First-principles data

With r2SCAN, we obtain for CoCuSn₄ (P4/mmm, no. 123) a formation enthalpy of 0.1 eV atom⁻¹.
Calculations on a neutral vacancy on the Sn sublattice in TiV₅Sn₂ (P-4m2, no. 115) (32-atom cell, μ_i = μ_i(pure element)) with r2SCAN yield a formation energy of 3.4 eV.
Experiment gives bulk Y2Ti2O5S2 (Ruddlesden-Popper type layered perovskite, tetragonal, I4/mmm) a band gap of 1.9 eV (powder, UV-vis diffuse reflectance spectroscopy). Calculations on the (101) yttrium titanium oxysulfide surface (I4/mmm, no. 139) (7.4 Å thick film) with PBEsol yield a calculated minimum vertical band gap of 1.238 eV.
With r2SCAN, we obtain for the (110) surface of Au6InSn3 (Cmc21) (13.9 Å film) a density of electronic states g(E) within roughly 0.2 eV on either side of the Fermi level of 0.344 states/eV per atom.
With HSE06, we obtain for Fe at the Pt position in Pt₂NiCu₉ (P-3m1, no. 164) (1 in every 6 substituted) a substitutional energy of 0.9 eV.
Calculations on Ca₂Bi₂TeSe₃Br₂ (Cm, no. 8) with PBEsol yield an electron effective mass m* of 0.25 m₀.
With HSE06, we obtain for the (100) MgNiSi surface (P4/nmm, no. 129) (5.8 Å thick film) (remark: doubtful: it includes the strain energy of another functional's geometry) a surface energy of 1.3 J m⁻².
Calculations on V₂NbWTe₈ (Pmm2, no. 25) with rVV10 yield a V/N of 27 Å³/atom.
Calculations on InGaAsSb (Pmm2, no. 25) with HSE06 yield a calculated gap between the highest occupied and lowest unoccupied levels of 0.183 eV.
With LDA, we obtain for Y substituting for Bi (site 3 of 3) in BiTe (P-3m1) (1 in 18) a calculated gap between the highest occupied and lowest unoccupied levels of 0.000 eV.
With HSE06, we obtain for a 2D sheet of NbMo₂SSe₅ a workfunction of 5.7 eV.
Calculations on 9R perovskite barium metasilicate with LDA yield a V/N of 11 Å³/atom.